r2SCAN gives CuHg$_{2}$AlS$_{4}$ (copper mercury aluminum sulfide) (I$\bar{4}$) a κ$_{ph}$,a (300 K, r2SCAN BTE) of 0.87 W/m-K, a κ$_{lat}$,b (300 K, BTE, r2SCAN) of 0.87 W/m-K, a c-axis κ$_{lat}$ at 300 K from first-principles Boltzmann transport (r²SCAN) of 0.90 W/m-K, a cutoff MFP giving half of the total lattice thermal conductivity at 300 K by the BTE with the r2SCAN meta-GGA of 39.3 nm, an isotope-pure κ$_{ph}$ at T = 300 K, averaged over directions (BTE, r2SCAN) of 0.88 W/m-K and a Γ$_{4ph}$/Γ$_{total}$ of heat-carrying phonons at 300 K (r2SCAN, BTE) of 38.3 %.
r2SCAN+rVV10 gives Cd$_{3}$Se$_{2}$S (Cmc2$_{1}$) a κ$_{ph}$,a (300 K, r2SCAN BTE) of 4.60 W/m-K, a κ$_{lat}$,b (300 K, BTE, r2SCAN) of 4.51 W/m-K, a c-axis κ$_{lat}$ at 300 K from first-principles Boltzmann transport (r²SCAN) of 4.81 W/m-K, a cutoff MFP giving half of the total lattice thermal conductivity at 300 K by the BTE with the r2SCAN meta-GGA of 137.2 nm, an isotope-pure κ$_{ph}$ at T = 300 K, averaged over directions (BTE, r2SCAN) of 4.70 W/m-K and a Γ$_{4ph}$/Γ$_{total}$ of heat-carrying phonons at 300 K (r2SCAN, BTE) of 41.9 %.
r2SCAN gives Mg$_{3}$ZnSe$_{4}$ (magnesium zinc selenide) (P$\bar{4}$3m) a κ$_{ph}$,a (300 K, r2SCAN BTE) of 16.26 W/m-K, a κ$_{lat}$,b (300 K, BTE, r2SCAN) of 16.26 W/m-K, a c-axis κ$_{lat}$ at 300 K from first-principles Boltzmann transport (r²SCAN) of 16.26 W/m-K, a cutoff MFP giving half of the total lattice thermal conductivity at 300 K by the BTE with the r2SCAN meta-GGA of 132.9 nm, an isotope-pure κ$_{ph}$ at T = 300 K, averaged over directions (BTE, r2SCAN) of 17.43 W/m-K and a Γ$_{4ph}$/Γ$_{total}$ of heat-carrying phonons at 300 K (r2SCAN, BTE) of 14.7 %.
r2SCAN gives ilmenite-type LiNbO$_{3}$ (R$\bar{3}$) a κ$_{ph}$,a (300 K, r2SCAN BTE) of 3.21 W/m-K, a κ$_{lat}$,b (300 K, BTE, r2SCAN) of 3.21 W/m-K, a c-axis κ$_{lat}$ at 300 K from first-principles Boltzmann transport (r²SCAN) of 2.36 W/m-K, a cutoff MFP giving half of the total lattice thermal conductivity at 300 K by the BTE with the r2SCAN meta-GGA of 8.7 nm, an isotope-pure κ$_{ph}$ at T = 300 K, averaged over directions (BTE, r2SCAN) of 2.93 W/m-K and a proportion of the scattering of heat-conducting phonons due to four-phonon processes at 300 K with the r²SCAN meta-GGA of 15.4 %. In experiments on LiNbO3 (R3c), the thermal conductivity is 4.5 W/(m K) (single crystal, in the basal plane, 300 K) and the thermal conductivity is 4.4 W/(m K) (single crystal, along c, 300 K).
r2SCAN gives KMgBi intermetallic (P4/nmm) a κ$_{ph}$,a (300 K, r2SCAN BTE) of 3.70 W/m-K, a κ$_{lat}$,b (300 K, BTE, r2SCAN) of 3.70 W/m-K, a c-axis κ$_{lat}$ at 300 K from first-principles Boltzmann transport (r²SCAN) of 1.01 W/m-K, a cutoff MFP giving half of the total lattice thermal conductivity at 300 K by the BTE with the r2SCAN meta-GGA of 31.9 nm, an isotope-pure κ$_{ph}$ at T = 300 K, averaged over directions (BTE, r2SCAN) of 2.84 W/m-K and a proportion of the scattering of heat-conducting phonons due to four-phonon processes at 300 K with the r²SCAN meta-GGA of 9.9 %. Experiment gives it a thermal conductivity of 3.4 W/(m K) (single crystal, in the basal plane, 300 K, steady-state heater and sink) and a thermal conductivity of 0.929 W/(m K) (single crystal, along c, 300 K, steady-state heater and sink).
r2SCAN+rVV10 predicts that Cu$_{2}$In$_{2}$TeS$_{3}$ (C2) has a κ$_{ph}$,a (300 K, r2SCAN BTE) of 6.58 W/m-K, a κ$_{lat}$,b (300 K, BTE, r2SCAN) of 6.18 W/m-K, a c-axis κ$_{lat}$ at 300 K from first-principles Boltzmann transport (r²SCAN) of 6.77 W/m-K, a cutoff MFP giving half of the total lattice thermal conductivity at 300 K by the BTE with the r2SCAN meta-GGA of 138.2 nm, an isotope-pure κ$_{ph}$ at T = 300 K, averaged over directions (BTE, r2SCAN) of 6.47 W/m-K and a Γ$_{4ph}$/Γ$_{total}$ of heat-carrying phonons at 300 K (r2SCAN, BTE) of 16.7 %.
r2SCAN predicts that Hg$_{3}$CdTe$_{4}$ (mercury cadmium telluride) (P$\bar{4}$3m) (remark: without scattering by electrons) has a κ$_{ph}$,a (300 K, r2SCAN BTE) of 0.76 W/m-K, a κ$_{lat}$,b (300 K, BTE, r2SCAN) of 0.76 W/m-K, a c-axis κ$_{lat}$ at 300 K from first-principles Boltzmann transport (r²SCAN) of 0.76 W/m-K, an isotope-pure κ$_{ph}$ at T = 300 K, averaged over directions (BTE, r2SCAN) of 0.76 W/m-K and a r2SCAN-BTE phonon thermal conductivity at 300 K, maximised over all directions of 0.76 W/m-K.
r2SCAN predicts that Ag$_{2}$Ga$_{2}$SeS$_{3}$ (C2) has a κ$_{ph}$,a (300 K, r2SCAN BTE) of 0.79 W/m-K, a κ$_{lat}$,b (300 K, BTE, r2SCAN) of 0.79 W/m-K, a c-axis κ$_{lat}$ at 300 K from first-principles Boltzmann transport (r²SCAN) of 0.85 W/m-K, a cutoff MFP giving half of the total lattice thermal conductivity at 300 K by the BTE with the r2SCAN meta-GGA of 7.9 nm, an isotope-pure κ$_{ph}$ at T = 300 K, averaged over directions (BTE, r2SCAN) of 0.79 W/m-K and a Γ$_{4ph}$/Γ$_{total}$ of heat-carrying phonons at 300 K (r2SCAN, BTE) of 27.6 %.